- monoclinic In2ZnAg4 (space group No. 12): GGA-PBEsol electronic density of states near the Fermi level (within about 0.2 eV) 0.292 states/eV per atom
- monoclinic ZnMg5Be2S8 (space group No. 5): HSE calculated band-gap energy 4.46 eV
- monoclinic SnPb3Te4 (space group No. 12): r²SCAN mean atomic volume 34.3 Å3/atom
- orthorhombic NiCoGe (space group No. 26), (110) slab, t_film = 10.0 Å: HSE (remark: doubtful) vacuum work function 4.71 eV
- monoclinic Bi3SbS2Te4 (space group No. 6), nanosheet, 1 layer thick: r²SCAN+D3(BJ) energy of cleavage 0.32 J m-2
- cubic AlRuVTa (space group No. 216), neutral v_Ta, periodic cell with 32 atoms: MS0 (remark: doubtful: the moment doesn't fit the electron count, so bands are partly filled on this k-mesh) total magnetization of the cell 19.13 Bohr magnetons, max. atomic spin moment m_s 2.180 Bohr magnetons
- tetragonal Al3PdCe, (100) slab, t_film = 10.6 Å: r²SCAN+D3(BJ) surface formation energy 1.73 J m-2
- orthorhombic ZnMgS2 (space group No. 26), (010) slab, t_film = 20.3 Å: HSE calculated band-gap energy 3.79 eV
- monoclinic TiZrTe4 (space group No. 10), Sb_Zr, sublattice concentration 1/4: r²SCAN+rVV10 substitution energy E_sub 3.19 eV
- rhombohedral WSn3Cd3O12 (space group No. 146): DD-PBE0 calculated widest band gap in the vicinity of the Fermi level 3.363 eV, calculated HOMO-LUMO gap 3.363 eV
- Cu4Mg2Ca, (100) slab, approximately 13 Å thick, indexed in the ordered unit cell, with Li on the outermost Cu sites: HSE calculated band-gap energy 0.00 eV
- RuI3 (space group P63/mcm), Co substituting for Ru, 1 in 6: GAM electronic density of states near the Fermi level (within about 0.4 eV) 0.884 states/eV per atom, total magnetization of the cell 0.001 Bohr magnetons, max. atomic spin moment m_s 0.000 Bohr magnetons
- LiVF6 (space group C2/m): r²SCAN+D3(BJ) calculated minimum direct energy gap 3.427 eV
- monoclinic CoCl3 (cobalt(III) chloride) (space group No. 12), nanosheet, 2-layer-thick film: GLLB-SC (remark: doubtful) harmonic average of the effective mass of holes over crystal directions 3.347 m_0
- orthorhombic Ga4InP4Sb (space group No. 44), (100) slab, t_film = 6.0 Å: r²SCAN EA 4.70 eV
- orthorhombic Al6Au2Pd (space group No. 71), (001) slab, t_film = 12.6 Å: r²SCAN+rVV10 vacuum work function 4.63 eV
- trigonal Zn3Cd2MgS6 (space group No. 157), (10-10) slab, t_film = 5.9 Å: GGA-PBEsol ionization energy 6.21 eV
- monoclinic Sn3In8 (space group No. 12), (100) slab, t_film = 15.3 Å: GAM (remark: doubtful: the cells may differ in a second way, such as a distortion that only some of them made, so their differences needn't come from the stated change) electronic density of states near the Fermi level (within about 0.2 eV) 0.424 states/eV per atom
- hexagonal Cr6TiP4 (space group No. 187): GGA-PBEsol lattice parameter a 7.016 Å, unit-cell parameter c 3.037 Å
- cubic Ni3VSe4 (space group No. 215), Cr_V, sublattice concentration 1/4: PBEsol+DMFT largest local d moment surviving at long times in the paramagnet 0.353 Bohr magnetons, largest instantaneous d-shell moment m_inst 2.071 Bohr magnetons
- tetragonal Mo4Ta (space group No. 139), Mn_Mo (8-fold site), sublattice concentration 1/20: BEEF-vdW electronic density of states near the Fermi level (within about 0.4 eV) 0.592 states/eV per atom, near-E_F spin polarization 15.40 %, total magnetization of the cell 1.587 Bohr magnetons, max. atomic spin moment m_s 2.255 Bohr magnetons
- hexagonal Ga3PdCa3Ge2 (space group No. 189), (10-10) slab, t_film = 6.0 Å: WC calculated band-gap energy 0.00 eV
- monoclinic ZrO2 (space group P21/c): DD-RSH-CAM calculated widest band gap in the vicinity of the Fermi level 6.395 eV, calculated HOMO-LUMO gap 6.395 eV [measured: band gap 5.5 eV]
- rutile germanium dioxide (space group No. 136), Pb_Ge, dopant: Pb, 25%: HSE calculated widest band gap in the vicinity of the Fermi level 2.489 eV, calculated HOMO-LUMO gap 2.489 eV [measured: undoped GeO2 (rutile, P42/mnm): band gap 4.68 eV (10 K, optical absorption)]